{"compound": "CuFeF₆ (copper iron fluoride)", "space_group": "#148", "method": "HSE06", "largest atomic magnetic moment [μB]": 4.07, "μ_0M_s [T]": 0.35, "energy of the lowest non-ferromagnetic order relative to the ferromagnetic state [meV per magnetic atom]": 64}
{"compound": "Cs3Mn6Te8", "space_group": "C2", "method": "PBE", "largest atomic magnetic moment [μB]": 3.93, "μ_0M_s [T]": 0.17, "absolute spin polarisation at the Fermi level [%]": 100, "energy of the lowest non-ferromagnetic order relative to the ferromagnetic state [meV per magnetic atom]": -298}
{"compound": "VCr2B2C", "space_group": "Cmmm", "method": "r2SCAN", "remark": "the magnetic order is undecided", "largest atomic magnetic moment [μB]": 0.43, "μ_0M_s [T]": 0.00, "absolute spin polarisation at the Fermi level [%]": 0.0, "energy of the lowest non-ferromagnetic order relative to the ferromagnetic state [meV per magnetic atom]": -2}
{"compound": "BaHgCrF₄ (barium mercury chromium fluoride)", "space_group": "#66", "method": "r²SCAN+U", "largest atomic magnetic moment [μB]": 2.91, "μ_0M_s [T]": 0.00, "energy of the lowest non-ferromagnetic order relative to the ferromagnetic state [meV per magnetic atom]": -1}
{"compound": "NiMnCr₂O₆ (nickel manganese chromium oxide)", "space_group": "#146", "method": "r2SCAN", "largest atomic magnetic moment [μB]": 2.67, "μ_0M_s [T]": 0.86, "energy of the lowest non-ferromagnetic order relative to the ferromagnetic state [meV per magnetic atom]": -62}
{"compound": "TiVO4", "space_group": "Pca21", "method": "r2SCAN", "remark": "the magnetic order is undecided", "largest atomic magnetic moment [μB]": 0.87, "μ_0M_s [T]": 0.22, "absolute spin polarisation at the Fermi level [%]": 100, "energy of the lowest non-ferromagnetic order relative to the ferromagnetic state [meV per magnetic atom]": 0.0}
{"compound": "NiPd₂F₆ (nickel palladium fluoride)", "space_group": "#162", "method": "r²SCAN+U", "largest atomic magnetic moment [μB]": 1.71, "μ_0M_s [T]": 0.21, "energy of the lowest non-ferromagnetic order relative to the ferromagnetic state [meV per magnetic atom]": -64}
{"compound": "FeO(OH)", "space_group": "Cc", "method": "r²SCAN+U", "largest atomic magnetic moment [μB]": 3.67, "μ_0M_s [T]": 0.00, "energy of the lowest non-ferromagnetic order relative to the ferromagnetic state [meV per magnetic atom]": -288, "experimental value": "FeO(OH) (α (goethite), Pnma): ordered moment 4 μB (for Fe); FeO(OH) (goethite, Pnma): saturation magnetisation 0.0025 T (weak moment from uncompensated spins at vacancies)"}
{"compound": "Y₂ZnMnO₆ (yttrium zinc manganese oxide)", "space_group": "#14", "method": "r²SCAN+U", "largest atomic magnetic moment [μB]": 2.62, "μ_0M_s [T]": 0.32, "energy of the lowest non-ferromagnetic order relative to the ferromagnetic state [meV per magnetic atom]": 1}
{"compound": "RbLiMnO₂ (rubidium lithium manganese oxide)", "space_group": "#38", "method": "PBEsol", "largest atomic magnetic moment [μB]": 3.31, "μ_0M_s [T]": 0.00, "energy of the lowest non-ferromagnetic order relative to the ferromagnetic state [meV per magnetic atom]": -297}
{"compound": "RaVN2F4", "space_group": "I-4m2", "method": "HSE06", "largest atomic magnetic moment [μB]": 1.93, "μ_0M_s [T]": 0.00, "energy of the lowest non-ferromagnetic order relative to the ferromagnetic state [meV per magnetic atom]": -57}
{"compound": "MnPdAs (manganese palladium arsenide)", "space_group": "#62", "method": "r2SCAN", "largest atomic magnetic moment [μB]": 4.08, "μ_0M_s [T]": 0.97, "absolute spin polarisation at the Fermi level [%]": 89, "energy of the lowest non-ferromagnetic order relative to the ferromagnetic state [meV per magnetic atom]": 35}
{"compound": "Mn₂Fe₂GeP", "space_group": "#174", "method": "r2SCAN", "largest atomic magnetic moment [μB]": 3.22, "μ_0M_s [T]": 1.50, "absolute spin polarisation at the Fermi level [%]": 55, "energy of the lowest non-ferromagnetic order relative to the ferromagnetic state [meV per magnetic atom]": 38.3}
{"compound": "Cs3CuNiO5", "space_group": "C2/m", "method": "r2SCAN", "largest atomic magnetic moment [μB]": 0.93, "μ_0M_s [T]": 0.00, "energy of the lowest non-ferromagnetic order relative to the ferromagnetic state [meV per magnetic atom]": -1}
{"compound": "LuRuO₄ (lutetium ruthenium oxide)", "space_group": "#8", "method": "r2SCAN", "largest atomic magnetic moment [μB]": 1.28, "μ_0M_s [T]": 0.00, "energy of the lowest non-ferromagnetic order relative to the ferromagnetic state [meV per magnetic atom]": -222}
{"compound": "NaLaRu₂O₆ (sodium lanthanum ruthenium oxide)", "space_group": "#155", "method": "r2SCAN", "largest atomic magnetic moment [μB]": 1.12, "μ_0M_s [T]": 0.40, "absolute spin polarisation at the Fermi level [%]": 100, "energy of the lowest non-ferromagnetic order relative to the ferromagnetic state [meV per magnetic atom]": 55.3}
{"compound": "Li4CrO4", "space_group": "Cmcm", "method": "r2SCAN", "remark": "the magnetic order is undecided", "largest atomic magnetic moment [μB]": 1.51, "μ_0M_s [T]": 0.00, "energy of the lowest non-ferromagnetic order relative to the ferromagnetic state [meV per magnetic atom]": 0.0}
{"compound": "SrCoO₂ (strontium cobalt oxide)", "space_group": "#122", "method": "r²SCAN+U", "largest atomic magnetic moment [μB]": 2.47, "μ_0M_s [T]": 0.00, "energy of the lowest non-ferromagnetic order relative to the ferromagnetic state [meV per magnetic atom]": -12}
{"compound": "LiFeO₂ (lithium iron oxide)", "space_group": "#60", "method": "r²SCAN+U", "largest atomic magnetic moment [μB]": 3.93, "μ_0M_s [T]": 0.00, "energy of the lowest non-ferromagnetic order relative to the ferromagnetic state [meV per magnetic atom]": -220, "experimental value": "LiFeO2 (tetragonal, I41/amd): ordered moment 4.5 μB (for Fe, 77 K)"}
{"compound": "NiCrO₄ (nickel chromium oxide)", "space_group": "#63", "method": "r²SCAN+rVV10", "largest atomic magnetic moment [μB]": 1.56, "μ_0M_s [T]": 0.00, "energy of the lowest non-ferromagnetic order relative to the ferromagnetic state [meV per magnetic atom]": -16}
{"compound": "SrRuO4", "space_group": "Cmc21", "method": "r2SCAN", "largest atomic magnetic moment [μB]": 0.79, "μ_0M_s [T]": 0.00, "energy of the lowest non-ferromagnetic order relative to the ferromagnetic state [meV per magnetic atom]": -65.3}
{"compound": "MoCl₃ (molybdenum chloride)", "space_group": "#155", "method": "r²SCAN+U+rVV10", "largest atomic magnetic moment [μB]": 2.14, "μ_0M_s [T]": 0.00, "energy of the lowest non-ferromagnetic order relative to the ferromagnetic state [meV per magnetic atom]": -43}
{"compound": "Ba₃Mn₉Sb₂As₆", "space_group": "#44", "method": "r²SCAN+rVV10", "largest atomic magnetic moment [μB]": 4.23, "μ_0M_s [T]": 0.12, "energy of the lowest non-ferromagnetic order relative to the ferromagnetic state [meV per magnetic atom]": -397}
{"compound": "RbCoBr₃ (rubidium cobalt bromide)", "space_group": "#194", "method": "r²SCAN+rVV10", "largest atomic magnetic moment [μB]": 2.57, "μ_0M_s [T]": 0.00, "experimental value": "ordered moment 3.4 μB (for Co, 4.4 K)"}
{"compound": "FePtO₄ (iron platinum oxide)", "space_group": "#11", "method": "r2SCAN", "largest atomic magnetic moment [μB]": 1.64, "μ_0M_s [T]": 0.00, "energy of the lowest non-ferromagnetic order relative to the ferromagnetic state [meV per magnetic atom]": -42.5}
{"compound": "MgMnO₃ (magnesium manganese oxide)", "space_group": "#148", "method": "PBE", "largest atomic magnetic moment [μB]": 2.39, "μ_0M_s [T]": 0.00, "energy of the lowest non-ferromagnetic order relative to the ferromagnetic state [meV per magnetic atom]": -16, "experimental value": "ordered moment 2.527 μB (for Mn, 3 K, powder neutron diffraction)"}
{"compound": "La3Mn2Al3O12", "space_group": "R3", "method": "r2SCAN", "remark": "the magnetic order is undecided", "largest atomic magnetic moment [μB]": 4.25, "μ_0M_s [T]": 0.11, "energy of the lowest non-ferromagnetic order relative to the ferromagnetic state [meV per magnetic atom]": -22}
{"compound": "NaCrMo₃N₅ (sodium chromium molybdenum nitride)", "space_group": "#160", "method": "r2SCAN", "largest atomic magnetic moment [μB]": 2.35, "μ_0M_s [T]": 0.00, "absolute spin polarisation at the Fermi level [%]": 0.0, "energy of the lowest non-ferromagnetic order relative to the ferromagnetic state [meV per magnetic atom]": -119}
{"compound": "Ba₃Gd₂Th₅As₁₀ (barium gadolinium thorium arsenide)", "space_group": "#166", "method": "r²SCAN+rVV10", "remark": "the magnetic order is undecided", "largest atomic magnetic moment [μB]": 7.06, "μ_0M_s [T]": 0.00, "absolute spin polarisation at the Fermi level [%]": 0.0, "energy of the lowest non-ferromagnetic order relative to the ferromagnetic state [meV per magnetic atom]": -1}
{"compound": "Ag₂NiPdF₆ (silver nickel palladium fluoride)", "space_group": "#148", "method": "r²SCAN+U", "largest atomic magnetic moment [μB]": 1.70, "μ_0M_s [T]": 0.00}
{"compound": "LaRhSbO6", "space_group": "P312", "method": "r2SCAN", "largest atomic magnetic moment [μB]": 0.52, "μ_0M_s [T]": 0.09}
{"compound": "intermetallic TiVNi", "space_group": "#63", "method": "r2SCAN", "largest atomic magnetic moment [μB]": 0.55, "μ_0M_s [T]": 0.31, "absolute spin polarisation at the Fermi level [%]": 35, "energy of the lowest non-ferromagnetic order relative to the ferromagnetic state [meV per magnetic atom]": 0.0}